1. Rb2CuCl4 (Cmce): revPBE E_form -1.32 eV/atom
2. CeTe₃ (Cmcm): revPBE+D3 atomic volume 29.0 A^3/atom; vs experimental value: CeTe3 (Ama2): volume 31.13 Å³/atom (diffraction)
3. monoclinic CuO (C2/c): r2SCAN+U calculated Eg 0.90 eV
4. spinel CdIn₂O₄ (Fd3̄m): PBEsol E_form -1.50 eV/atom
5. Ni₃TeO₆ (R3): r2SCAN+D4 lattice parameter a 5.089 Å, unit-cell edge length c 13.719 Å; vs experimental value: a = 5.106, c = 13.762 Å (295 K, X-ray powder diffraction)
6. Bi3(TeO6)(BO3) (P63): LAK E_form -1.59 eV/atom
7. alpha-quartz GeO₂: PBEsol calculated Eg 3.36 eV; vs experimental value: band gap 6.6 eV (hexagonal, quartz type)
8. H₃PO₄ (P2₁/c): PBE+D3 calculated Eg 6.01 eV